Computed values

Crystal & Symmetry & System & observed & Theory & Remark & Result \\
\hline
monoclinic ordered W$_{0.875}$Mo$_{0.125}$ & C2/m & - & - & GGA-PBEsol & - & theoretical electronic band gap 0.00 eV \\
B2 TiRu & - & (111)-plane biaxial strain: +3.6%, cell clamped out of plane & - & MACE-MPA-0 (machine-learned potential) & - & strain energy E$_s$ 52.06 meV per atom; direction-averaged in-plane stress σ$_{ip}$ (positive for tension) 14.24 GPa \\
trigonal YGe$_2$SbTe$_5$ & P3m1 & under an applied pressure of 4 GPa & - & DFT-LDA & - & reciprocal of the direction-averaged inverse hole effective mass 0.069 m0 \\
rhombohedral BaPb$_2$C$_2$O$_6$F$_2$ & R-3m & (10-10) biaxial strain, ε = -2.25% & - & DFT-LDA & - & theoretical minimum direct band gap 3.944 eV \\
beta-cristobalite SiO$_2$ & I-42d & (001) biaxial strain, ε = +1% & unstrained SiO2 (P3221): volume 12.56 Å³/atom (298 K, diffraction) & PBE+D4 & - & atomic volume 14.5 Å^3/atom \\
ZrTi4N5 & Immm & -1% biaxial strain in the (001) plane & - & GGA-PBE & - & D(E) averaged from about 0.2 eV below to about 0.2 eV above E$_F$ 0.423 states/eV per atom; strain energy E$_s$ 3.644 meV per atom; direction-averaged in-plane stress σ$_{ip}$ (positive for tension) -5.497 GPa \\
As4Se3S3 & - & sheet & - & GGA-PBE & - & m$_e$* 1.05 m0 \\
ScInBN3 & C2/m & - & - & PET-OMat-S (machine-learned potential) & without LO-TO splitting & maximum zone-center phonon frequency (no LO-TO splitting) 1772 1/cm \\
AlF3 & Pm-3m & - & AlF3 (R-3c): band gap 11.0 eV (approximate value) & GW (G₀W₀@PBE) & - & theoretical minimum direct band gap 12.93 eV \\
rhombohedral VGe$_2$Bi & R3m & - & - & r2SCAN+rVV10 & - & D(E) averaged from about 0.2 eV below to about 0.2 eV above E$_F$ 0.334 states/eV per atom; mean Fermi velocity ⟨v$_F$⟩ 4.919 10⁵ m/s; spin polarization ratio near the Fermi energy -53.24 %; largest local spin magnetic moment μ$_{spin}$ 1.757 Bohr magnetons \\
hexagonal WS$_2$ & P6$_3$/mmc & (0001) biaxial strain, ε = +3% & unstrained WS2 (P63/mmc): highest zone-centre phonon 438.3 cm⁻¹ (powder, 300 K, infrared reflectance) & PBE+D3(BJ) & without LO-TO splitting & maximum zone-center phonon frequency (no LO-TO splitting) 423 1/cm \\
orthorhombic ZnSnO$_2$ & Pmm2 & - & - & rev-vdW-DF2 & - & theoretical minimum direct band gap 1.255 eV \\
orthorhombic BiAlO$_3$ & Pmm2 & - & - & revPBE+D3(BJ) & doubtful & D(E) averaged from about 0.2 eV below to about 0.2 eV above E$_F$ 0.102 states/eV per atom \\
WRu & Cmmm & on the lattice of WMo & unstrained WRu (phase not stated): band gap 0 eV (a metal, no gap) & WC & - & theoretical electronic band gap 0.00 eV \\
monoclinic Zr$_6$Al$_2$CO & C2/m & - & - & SevenNet-0 (machine-learned potential) & without LO-TO splitting & maximum zone-center phonon frequency (no LO-TO splitting) 552 1/cm \\
NaLaRu2O6 & Imm2 & - & - & r²SCAN & - & atomic volume 11.7 Å^3/atom \\
trigonal ordered AlSe$_{0.75}$S$_{0.25}$ & P3m1 & (0001) biaxial strain, ε = +0.8% & - & PBE+D3(BJ) & - & cell length a 3.713 Å; c lattice constant 16.05 Å; density ρ 3.265 g/cc; average nearest-neighbor distance 2.426 Å; shortest Se–neighbor distance in the first coordination shell 2.447 Å; maximum first-shell Se–neighbour separation r$_{max}$ 2.448 Å \\
wurtzite CdSe & P6$_3$mc & (0001) biaxial strain, ε = -2.4% & unstrained CdSe (P63mc): electron mass 0.13 m_e (at Γ) & LDA (VWN) & doubtful: the gap is so narrow that the bands may be inverted & m$_e$* 0.03 m0 \\
orthorhombic Y$_3$Ni$_4$In$_4$ & Immm & - & - & GGA-PBE & - & largest local spin magnetic moment μ$_{spin}$ 0.000 Bohr magnetons \\
Sn3Se5S & - & sheet, -1% biaxial strain in its plane & - & DFT-LDA & - & reciprocal of the direction-averaged inverse hole effective mass 0.373 m0 \\
ordered TiTe$_{1.5}$S$_{0.5}$ & - & sheet & - & r²SCAN & doubtful & E$_{vac}$ − E$_F$ 5.07 eV \\
B2 NiAl & Pm-3m & +2% uniaxial strain along [110], other dimensions held & - & GGA-PBE & - & D(E) averaged from about 0.2 eV below to about 0.2 eV above E$_F$ 0.434 states/eV per atom; mean Fermi velocity ⟨v$_F$⟩ 6.826 10⁵ m/s; strain energy E$_s$ 4.185 meV per atom; stress along the uniaxial loading direction (positive for tension) 5.598 GPa \\
B3 ZnO & - & [001]–[110] shear strain: +3.6% & unstrained ZnO (P63mc): highest zone-centre phonon 551.7 cm⁻¹ (single crystal, 10 K, inelastic neutron scattering) & Tersoff (force field) & without LO-TO splitting & maximum zone-center phonon frequency (no LO-TO splitting) 664 1/cm \\
cubic CsRbPtCl$_6$ & F-43m & - & - & r²SCAN & - & lowest optical-branch frequency at the BZ center (negative for an imaginary mode) 53.22 1/cm \\
K5CuSb2 & R-3m & - & - & r2SCAN+D3(BJ)-ATM & - & m$_e$* 0.22 m0 \\
rhombohedral MgNi$_3$CuP$_{10}$ & R3m & - & - & GGA-PBE & - & cell length a 7.110 Å; c lattice constant 17.82 Å \\
monoclinic Al$_4$PAs$_2$Sb & Pm & - & - & GFN1-xTB (tight binding) & without LO-TO splitting & maximum zone-center phonon frequency (no LO-TO splitting) 422 1/cm \\
TiSnSe4 & P2/m & at 4 GPa & - & r2SCAN+rVV10 & - & D(E) averaged from about 0.2 eV below to about 0.2 eV above E$_F$ 0.227 states/eV per atom \\
rhombohedral In$_2$Ga$_2$AlAs$_5$ & R3m & +1% [11-20] uniaxial strain & - & GGA-PBEsol & - & atomic volume 25.0 Å^3/atom \\
trigonal ordered Sn$_{0.25}$Si$_{0.75}$O$_2$ & P3 & - & - & GGA-PBE & doubtful & reciprocal of the direction-averaged inverse hole effective mass 2.427 m0 \\
ZrVSe2Te2 & - & sheet, +0.8% biaxial strain in its plane & - & GGA-PBEsol & - & D(E) averaged from about 0.2 eV below to about 0.2 eV above E$_F$ 0.572 states/eV per atom; spin polarization ratio near the Fermi energy 66.70 %; largest local spin magnetic moment μ$_{spin}$ 1.305 Bohr magnetons; strain energy E$_s$ 0.833 meV per atom; average in-plane stress σ$_{2D}$ (+ tensile, − compressive) 0.492 N/m \\
orthorhombic WMoPdSi$_3$ & Amm2 & - & - & TPSS & doubtful: it includes the strain energy of another functional's geometry & ΔH$_f$ -0.10 eV per atom \\